Hg2SeTe4Zn3 (R3m), on the lattice of Cd2Zn3SeTe4 by HSE06 => calculated smallest direct gap 0.459 eV
HfO2 (P42/nmc) by HSE06 => calculated smallest direct gap 6.465 eV [measured: HfO2 (monoclinic, P21/c): smallest direct gap = 5.61 eV (powder, 300 K, diffuse reflectance)]